formula	space group	case	method	remark	highest zone-center phonon frequency [cm⁻¹]	experiment
YScAl$_2$O$_6$	P-3m1, trigonal	-	MACE-MPA-0 (machine-learned potential)	without LO-TO splitting	790	-
wurtzite cadmium selenide	P6$_3$mc, hexagonal	(0001) plane strained biaxially by -1.2%	DFT (PBE)	without LO-TO splitting	176	-
BaAlS$_2$F	P4/mmm, tetragonal	-	PET-MAD-S 1.6 (machine-learned potential)	without LO-TO splitting	306	-
ZrTe$_2$I$_2$	-	freestanding sheet, with the lattice vectors of ThTe$_2$I$_2$	DFT (r2SCAN)	without LO-TO splitting	228	-
MgPbO2	P4/nmm	-	DFT (PBE)	without LO-TO splitting	526	-
Au2PbSnTe4	I-4	-	DFT (PBEsol)	without LO-TO splitting	157	-
NbGe$_2$ (niobium digermanide)	I4/mmm, tetragonal	-	PET-OMAD-S (machine-learned potential)	without LO-TO splitting	203	-
Fe$_2$RhCoAl$_4$	P4/mmm, tetragonal	-	SevenNet-l3i5 (machine-learned potential)	without LO-TO splitting	404	-
Bi2Te3	-	sheet	vdW-DF	without LO-TO splitting	140	-
Ag2PdSn	Pm	-	MACE-MPA-0 (machine-learned potential)	without LO-TO splitting	149	-
Na$_2$SrSnO$_4$	P-6m2, hexagonal	-	MACE-MPA-0 (machine-learned potential)	without LO-TO splitting	634	-
wurtzite aluminum nitride	-	with the lattice vectors of WN	PET-MAD-S 1.6 (machine-learned potential)	without LO-TO splitting	877	AlN (F-43m): highest zone-centre phonon 646 cm⁻¹ (film, infrared spectroscopic ellipsometry)
GaAl2NAs2	P3m1	-	DFT (PBE)	without LO-TO splitting	542	-
MgZn	P-6m2, hexagonal	(0001) plane strained biaxially by +1.5%	DFT (r2SCAN)	without LO-TO splitting	259	-
Be$_2$RuPt	P4/mmm, tetragonal	-	r2SCAN+rVV10	without LO-TO splitting	502	-
rocksalt aluminum phosphide	Fm-3m, cubic	-	DFT (r2SCAN)	without LO-TO splitting	224	AlP (sphalerite, F-43m): zone-centre TO phonon 439 cm⁻¹ (298 K)
zinc-blende CdS	F-43m	at 4 GPa	DFT (PBEsol)	without LO-TO splitting	258	CdS (F-43m): highest zone-centre phonon 246 cm⁻¹ (film, 4.1 nm, 100 K, in situ resonant Raman)
FeCoPdNi	Pmmm	-	SevenNet-l3i5 (machine-learned potential)	without LO-TO splitting	249	-
SnSi$_2$O$_6$	C2, monoclinic	-	DFT (PBEsol)	without LO-TO splitting	1052	-
Ge$_3$Si	P3m1, trigonal	-	DFT (r2SCAN)	without LO-TO splitting	405	-
Al$_2$O$_3$ (alumina)	R3m, rhombohedral	-2.4% [0001] uniaxial strain	PET-MAD-S 1.6+D3(BJ) (machine-learned potential)	without LO-TO splitting	859	unstrained Al2O3 (corundum, R-3c): highest zone-centre phonon 751 cm⁻¹ (ceramic, Raman backscattering)
TiTaAgCu2	I4mm	-	EAM (force field)	without LO-TO splitting	267	-
BiBr$_3$ (bismuth bromide)	-	freestanding sheet	DFT (PBE)	without LO-TO splitting	175	-
BiVO$_4$ (bismuth vanadate)	P-4m2, tetragonal	-	WC	without LO-TO splitting	557	BiVO4 (monoclinic, C2/c): highest zone-centre phonon 825 cm⁻¹ (powder, Raman spectroscopy)
AgBiAsI	R3m, rhombohedral	with the lattice vectors of AgBiPI	r2SCAN+D4	without LO-TO splitting	191	-
GaBNP	P-6m2	-	DFT (LDA)	without LO-TO splitting	963	-
zincblende SnGe	-	-	MACE-MPA-0 (machine-learned potential)	without LO-TO splitting	193	-
ZnSnO$_2$	P4mm, tetragonal	-	PBEsol+D3(BJ)	without LO-TO splitting	538	-
A15 Nb$_3$Pt	-	-	DFT (PBE)	without LO-TO splitting	263	-
NbMoRu2	P4/mmm	+1.5% biaxial strain in the (100) plane	DFT (PBEsol)	without LO-TO splitting	205	-
GaInSb$_2$	P3m1, trigonal	-	DFT (LDA)	without LO-TO splitting	212	-
Ag$_2$Bi$_2$SO$_3$	Imm2, orthorhombic	-	MACE-MPA-0+D3(BJ) (machine-learned potential)	without LO-TO splitting	389	-